DFT results

Formula  Symmetry  System  measured  Functional  Result
MnNiP  P-62m  (0001)-plane biaxial strain: +3%  -  TPSS  theoretical energy band gap 0.00 eV
Te  Pm-3m  -3% uniaxial strain along [110]  unstrained Te (P3221): volume = 33.77 Å³/atom (diffraction)  DFT (PBEsol)  mean atomic volume 31.2 Å³ per atom